{"compound": "double perovskite Ca3O6W", "system": "biaxial ε_∥ = -1.2%, (100) plane", "lab value": "unstrained Ca3O6W (P21/c): highest zone-centre phonon = 811 cm⁻¹ (powder, Raman)", "method": "DFT (r2SCAN)", "remark": "without LO-TO splitting", "highest zone-center phonon [cm-1]": 822}
{"compound": "tetragonal Al2CuYZn", "space_group": "I4mm", "method": "hybrid DFT (HSE06)", "remark": "without LO-TO splitting", "highest zone-center phonon [cm-1]": 305}